Calculated properties

| Compound | Space group | System | Method | Result | experiment |
|---|---|---|---|---|---|
| Al₇GaRu₅ | No. 107 | - | r2SCAN | compression modulus 193 GPa | - |
| GaInRbCsO₄ | No. 82 | zinc atom occupying a gallium lattice site (ZnGa) | r2SCAN, against HSE06's band edges | acceptor ionization energy 1.68 eV; deepest defect level measured from the nearest band edge 1.68 eV | - |
| kahlenbergite (Al₁₁KO₁₇) | - | - | r2SCAN | weighted surface energy of the Wulff shape 1.79 J m-2; flatness of the crystal's equilibrium form 1.19; elongation of the equilibrium morphology 1; 5 nm particle formation energy -3.094 eV atom⁻¹ | - |
| Al₄Zn₃Zr | No. 123 | (113) facet | r2SCAN | surface formation energy 1.14 J m-2 | - |
| GaAsO₄ | No. 33 | - | r2SCAN | atomic volume 17.0 Å³/atom | GaAsO4 (P3121): volume = 13.61 Å³/atom (173 K, diffraction) |
| Pd₂YP₂ | No. 139 | - | r2SCAN | atomic volume 16.4 Å³/atom | - |
| Ni₁₆Nb₆Ge₃As₄ | No. 166 | - | r2SCAN | compression modulus 218 GPa | - |
| Ga₃CdY₂Ge | No. 65 | (010) facet | RPBE | energy of oxygen adsorption with the revised Perdew–Burke–Ernzerhof (RPBE) functional -1.01 eV | - |
| Hf₁₂N₁₃ | No. 148 | (314̄2) facet | r2SCAN | surface formation energy 1.67 J m-2 | - |
| Ca5Te4S | R-3m | - | r2SCAN+rVV10 | modulus of elasticity in shear 29 GPa; Young's modulus of elasticity 72 GPa | - |
| InZrScB₃ | No. 164 | - | r2SCAN | atomic volume 13.3 Å³/atom | - |
| Al₂₃Y₁₁Ge₂N₃₆ | No. 1 | - | the Bethe-Salpeter equation (on r2SCAN's bands) | BSE binding energy of the lowest singlet exciton 0.300 eV; ΔEST 22.0 meV | - |
| NbY₃O₇ | No. 20 | - | HSE06 | calculated band gap 4.42 eV | - |
| cubic N₂O₄ | - | - | r2SCAN+rVV10 | enthalpy of formation -0.23 eV atom⁻¹ | - |
| TlLaGe2O6 | C2/c | - | r2SCAN | ρ_calc 6.05 g/cm3; E_compound − E_competing phases 51 meV/atom; energy of cohesion 5.26 eV atom⁻¹ | - |
| Tl₂Ge₂O₅ | No. 5 | carriers: electrons | HSE06 with spin-orbit coupling where it matters, at 300 K | electron density-of-states effective mass (HSE06) 1.19 m_e | - |